DFT results

formula  space group  case  method  remark  result  expt.
CN2Nb3  Ima2  -  HSE06  -  DOS within ~0.4 eV of E_F 0.190 states/eV per atom  -
Cs3AsO4  P63  -  HSE06  -  C33 15.91 GPa; C44 5.73 GPa; ν_H 0.343; polycrystalline longitudinal elastic wave velocity v_l 1.679 km/s; S-wave velocity of the polycrystalline material 0.821 km/s; Debye temperature from elastic constants 88.15 K  -
MoS4Sn  R3m  -  HSE06+D3(BJ)  -  E_f -0.57 eV atom⁻¹  -
CuRhTaZn  I-4m2  -  PBEsol  -  DOS within ~0.2 eV of E_F 1.125 states/eV per atom; ⟨v_F⟩ 1.428 10⁵ m/s; ħω_p,c 2.727 eV; ρλ figure of merit for c-axis transport 10.14 10⁻¹⁶ Ω m²  -
ORb2Se2Zn2  C2/m  -  MACE-MPA-0 (machine-learned potential)  -  Debye temperature from elastic constants 208.1 K  -
NiScSi  P-62m  -  rev-vdW-DF2  -  E_f -0.81 eV atom⁻¹  -
MgRh2Si  Fm-3m  -  HSE06  -  DOS within ~0.2 eV of E_F 0.185 states/eV per atom; ⟨v_F⟩ 6.769 10⁵ m/s  -
HfMg2O4  Fd-3m  external pressure of 12 GPa  r²SCAN  without LO-TO splitting  highest-frequency Γ mode without LO–TO splitting 851 cm⁻¹  -
GaInLu  P-6m2  -  PBEsol  -  density 9.490 g/cm³; mean nearest-neighbor separation 2.837 Å; lattice parameter a 4.630 Å; length of lattice vector c 3.388 Å; Lu-site bond length averaged over the 12 nearest neighbours 3.165 Å  -
Br3ClHf2Se4  P1  -  r2SCAN+D3(BJ)  -  cell volume per atom 27.1 Å³ per atom  -
La6As2SbBi2P  C2/m  -  MACE-MPA-0 (machine-learned potential)  -  S-wave velocity of the polycrystalline material 2.257 km/s; Debye temperature from elastic constants 233.3 K  -
AlAs2B  P-4m2  biaxially strained by -0.75% in the (001) plane  PBEsol  -  cell volume per atom 17.7 Å³ per atom  -
FeSe2TaTe  Pm  -  rev-vdW-DF2  not the ground state  magnetization M 0.46 μ_B/atom  -
Pt  Fm-3m  -  GFN1-xTB (tight binding)  -  cell volume per atom 17.3 Å³ per atom  volume = 15.08 Å³/atom (diffraction)
Hf2N4TiV  Pmm2  -  HSE06  -  DOS within ~0.2 eV of E_F 0.197 states/eV per atom; near-E_F spin polarization -24.28 %; maximum local spin moment 1.997 μB  -
TiNi2Sn  Fm-3m  -  PBEsol  -  min. optical phonon freq. at Γ (imag. as negative) 114.0 cm⁻¹  -